Computed values

DFT-r2SCAN gives Ga2AlAs2Sb in No. 156 (+1.5% axial strain in the [11-20] direction) an a of 4.124 Å, a lattice parameter c of 10.09 Å, a crystallographic density Dx of 4.848 g/cm^3, a mean nearest-neighbour (NN) spacing of 2.486 Å, a min. Ga–1NN distance of 2.449 Å and a longest Ga–X distance (X = first-shell neighbor) of 2.588 Å. DFT-PBEsol gives LuTaO4 (lutetium orthotantalate) in No. 115 an a of 3.538 Å, a lattice parameter c of 5.297 Å, a crystallographic density Dx of 10.51 g/cm^3, a mean nearest-neighbour (NN) spacing of 2.073 Å and a minimum nearest-neighbour distance for Ta of 2.008 Å. As measured, LuTaO4 (phase not stated) has a density of 9.75 g/cm³. DFT-PBE predicts that PbNb2O6 (lead niobate) in No. 146 ((0001) in-plane biaxial strain of -1%) has an a of 10.53 Å, a lattice parameter c of 11.85 Å, a crystallographic density Dx of 6.426 g/cm^3, a mean nearest-neighbour (NN) spacing of 1.970 Å, a min. O–1NN distance of 1.817 Å and a longest O–X distance (X = first-shell neighbor) of 2.324 Å. Experiment gives unstrained PbNb2O6 (phase not stated) a density of 6.6 g/cm³ (298 K). DFT-PBEsol gives TiGeSi in C2/c (-0.8% biaxial strain in the (001) plane) an a of 4.843 Å, a cell length b of 8.299 Å, a lattice parameter c of 4.951 Å, a crystallographic density Dx of 5.681 g/cm^3, a mean nearest-neighbour (NN) spacing of 2.563 Å and a min. Si–1NN distance of 2.554 Å. DFT-PBEsol predicts that Heusler AuAgZn2 has an a of 6.240 Å, a crystallographic density Dx of 11.91 g/cm^3 and a mean nearest-neighbour (NN) spacing of 2.702 Å. As measured, AuAgZn2 (Fm-3m) has a = 6.294 Å (L2_1 Cu2MnAl type, slow cooled to room temperature). DFT-PBEsol gives BaPb in No. 63 ((001) in-plane biaxial strain of -0.8%) an a of 5.266 Å, a cell length b of 12.57 Å, a lattice parameter c of 4.819 Å, a crystallographic density Dx of 7.175 g/cm^3, a mean nearest-neighbour (NN) spacing of 3.365 Å and a min. Pb–1NN distance of 3.109 Å. Measurements on BaPb (Cmcm) find a = 5.29, b = 12.6, c = 4.78 Å (on the paper's own axes). DFT-PBEsol predicts that Al2InGaS6 in No. 146 (pressure: 6 GPa) has an a of 6.086 Å, a lattice parameter c of 16.31 Å, a crystallographic density Dx of 4.103 g/cm^3, a mean nearest-neighbour (NN) spacing of 2.356 Å and a mean distance d_avg of the 4 nearest atoms from the S site of 2.433 Å. DFT-PBEsol predicts that Re3Mn3In2C2 in P-4m2 (remark: not the ground state) has an a of 4.031 Å, a lattice parameter c of 7.989 Å, a crystallographic density Dx of 12.50 g/cm^3, a mean nearest-neighbour (NN) spacing of 2.155 Å, a min. Re–1NN distance of 2.017 Å and a longest Re–X distance (X = first-shell neighbor) of 2.069 Å. DFT-PBEsol predicts that RhCuAl4 in No. 123 has an a of 4.242 Å, a lattice parameter c of 5.447 Å, a crystallographic density Dx of 4.648 g/cm^3 and a mean nearest-neighbour (NN) spacing of 2.520 Å. DFT-r2SCAN gives PbPdS2 in No. 74 (pressure: 8 GPa) an a of 6.505 Å, a cell length b of 11.83 Å, a lattice parameter c of 4.041 Å, a crystallographic density Dx of 8.066 g/cm^3, a mean nearest-neighbour (NN) spacing of 2.437 Å and a min. Pd–1NN distance of 2.311 Å. DFT-PBEsol gives K2NiF4-type calcium orthosilicate in No. 139 an a of 3.569 Å, a lattice parameter c of 11.61 Å, a crystallographic density Dx of 3.870 g/cm^3, a mean nearest-neighbour (NN) spacing of 1.937 Å, a min. Ca–1NN distance of 2.292 Å and a longest Ca–X distance (X = first-shell neighbor) of 2.526 Å. In the lab, Ca2SiO4 (I4/mmm) shows a = 3.564, c = 11.66 Å (K2NiF4 type, synthesized at 22-26 GPa, powder X-ray diffraction). In the lab, Ca2SiO4 (phase not stated) shows a density of 3.27 g/cm³ (monoclinic). DFT-PBEsol gives ordered InP0.25Sb0.75 in No. 8 ((010) in-plane biaxial strain of +0.8%) an a of 15.03 Å, a cell length b of 4.471 Å, a lattice parameter c of 7.853 Å, a crystallographic density Dx of 5.470 g/cm^3, a mean nearest-neighbour (NN) spacing of 2.696 Å and a min. In–1NN distance of 2.568 Å. PBE+U predicts that Sr3CoVO7 in No. 41 has an a of 5.452 Å, a cell length b of 5.452 Å and a lattice parameter c of 21.13 Å. DFT-PBEsol gives BaCa2F6 in No. 164 (P-3m1 ordering, 33% unlike pairs) an a of 4.035 Å, a lattice parameter c of 9.787 Å, a crystallographic density Dx of 3.989 g/cm^3 and a mean nearest-neighbour (NN) spacing of 2.354 Å. DFT-r2SCAN gives ordered Mg0.5Zn0.5O in No. 12 an a of 15.57 Å, a cell length b of 2.998 Å, a lattice parameter c of 5.185 Å, a crystallographic density Dx of 5.310 g/cm^3, a mean nearest-neighbour (NN) spacing of 2.111 Å and an interaxial angle β in the conventional cell of 109.4 deg. r²SCAN+D3(BJ) gives NbReS2Se2 in No. 187 ((0001) in-plane biaxial strain of +3%) an a of 3.451 Å, a lattice parameter c of 12.23 Å, a crystallographic density Dx of 6.602 g/cm^3, a mean nearest-neighbour (NN) spacing of 2.514 Å, a min. S–1NN distance of 2.433 Å and a longest S–X distance (X = first-shell neighbor) of 2.433 Å. DFT-PBEsol gives hexagonal chromium heminitride an a of 4.718 Å, a lattice parameter c of 4.360 Å, a crystallographic density Dx of 6.994 g/cm^3, a mean nearest-neighbour (NN) spacing of 1.900 Å, a min. N–1NN distance of 1.894 Å and a longest N–X distance (X = first-shell neighbor) of 1.919 Å. As measured, it has a = 4.752, c = 4.429 Å and a density of 6.51 g/cm³ (hexagonal, theoretical). PBE+D3(BJ) gives CdHgI4 in P-4m2 an a of 4.401 Å, a lattice parameter c of 12.47 Å, a crystallographic density Dx of 5.641 g/cm^3 and a mean nearest-neighbour (NN) spacing of 2.826 Å. DFT-PBE gives ordered Ta0.5Nb0.5N in No. 174 ((0001) in-plane biaxial strain of -1.6%) an a of 5.152 Å, a lattice parameter c of 5.882 Å, a crystallographic density Dx of 11.12 g/cm^3, a mean nearest-neighbour (NN) spacing of 2.077 Å, a min. Ta–1NN distance of 2.153 Å and a longest Ta–X distance (X = first-shell neighbor) of 2.161 Å. DFT-PBE predicts that BaSb2 in P21/m (+3% uniaxial strain along [010]) has an a of 5.192 Å, a cell length b of 4.594 Å, a lattice parameter c of 9.453 Å, a crystallographic density Dx of 5.723 g/cm^3, a mean nearest-neighbour (NN) spacing of 3.164 Å and a min. Ba–1NN distance of 3.549 Å. DFT-PBEsol predicts that LaLuAl2O6 in No. 121 ((001) in-plane biaxial strain of -2%) has an a of 5.125 Å, a lattice parameter c of 7.620 Å, a crystallographic density Dx of 7.696 g/cm^3, a mean nearest-neighbour (NN) spacing of 1.972 Å, a min. Lu–1NN distance of 2.252 Å and a longest Lu–X distance (X = first-shell neighbor) of 2.252 Å. DFT-PBEsol predicts that In2Ga2As3Sb in No. 8 ((001) in-plane biaxial strain of -3%) has an a of 13.56 Å, a cell length b of 4.095 Å, a lattice parameter c of 7.538 Å, a crystallographic density Dx of 5.741 g/cm^3, a mean nearest-neighbour (NN) spacing of 2.500 Å and a min. In–1NN distance of 2.596 Å. DFT-PBEsol gives Sn2S3Se in Ima2 (-1% biaxial strain in the (001) plane) an a of 7.402 Å, a cell length b of 10.35 Å, a lattice parameter c of 7.391 Å, a crystallographic density Dx of 4.841 g/cm^3, a mean nearest-neighbour (NN) spacing of 2.587 Å and a min. Sn–1NN distance of 2.567 Å. DFT-PBEsol predicts that Li2MnTa3O8 in R3m (+3% uniaxial strain along [0001]) has an a of 5.904 Å, a lattice parameter c of 15.98 Å, a crystallographic density Dx of 7.638 g/cm^3, a mean nearest-neighbour (NN) spacing of 2.009 Å, a min. Ta–1NN distance of 2.025 Å and a longest Ta–X distance (X = first-shell neighbor) of 2.140 Å.